First-principles data

PBE+D3(BJ) predicts that PdNiTe4 in P2/m (+1.5% shear strain between [010] and [100]) has a density of states within about 0.2 eV of the Fermi level of 0.485 states/eV per atom, an energy relative to the unstrained cell of 0.596 meV/atom and a shear stress of 0.546 GPa.
PET-OMat-S (machine-learned potential) gives Ni in Fm-3m a shear modulus (Hill average) of 93.10 GPa, a Young's modulus (Hill average) of 242.8 GPa, an elastic constant C11 of 283.6 GPa, an elastic constant C12 of 168.2 GPa and an elastic constant C44 of 128.3 GPa. As measured, it has a shear modulus of 75 GPa (fcc), a Young's modulus of 206 GPa (purity >98%), a C11 of 245 GPa (single crystal, 300 K), a C12 of 147.3 GPa (cubic, single crystal, 298 K) and a C44 of 125 GPa (cubic, single crystal, 298 K).
DFT (PBE) gives GeSi2O6 in C2, No. 5 (under biaxial strain of +2% in the (001) plane) (remark: doubtful) a hole mass (harmonic mean over directions) of 3.506 m_e.
SCAN predicts that PtAuSi2 in P21/m, No. 11 (remark: doubtful: it includes the strain energy of another functional's geometry) has a formation energy of -0.36 eV/atom.
r2SCAN meta-GGA gives Fe3SeO6 in R3, No. 146 (using the Fe3SO6 cell parameters) a largest spin moment on one atom of 3.898 μB.
DFT (PBEsol) gives ilmenite-type ZnTiO3 in R-3 a theoretical smallest direct gap of 3.099 eV. As measured, it has a band gap of 3.1 eV.
DFT-LDA gives Li3Ga in Fm-3m, No. 225 ([111] axis strained uniaxially by +1%) a density of states within about 0.2 eV of the Fermi level of 0.409 states/eV per atom and a mean Fermi velocity of 7.891 10⁵ m/s.
PET-OMAD-S (machine-learned potential) gives HfZr2CN2 in P3m1 (-2.4% uniaxial strain along [0001]) a volume of 11.8 Å³/atom.
PBE+D3(BJ) gives WMo2ReS8 in P3m1 (+1.5% biaxial strain in the (0001) plane) a theoretical band gap of 0.00 eV.
PW91 predicts that cadmium pyrophosphate (Cd2P2O7) in C2/m, No. 12 (using the Cd2V2O7 cell parameters) has a theoretical smallest direct gap of 2.400 eV.
MACE-MPA-0 (machine-learned potential) predicts that ZrTiSe4 in P-4m2, No. 115 has a volume of 22.7 Å³/atom. Experiment gives ZrTiSe4 (P2/m) a volume of 23.13 Å³/atom (diffraction).
DFT (PBE) predicts that GeSi5 in Imm2, No. 44 ([001] axis strained uniaxially by +3%) has an energy relative to the unstrained cell of 7.035 meV/atom and a uniaxial stress, positive in tension of 3.658 GPa.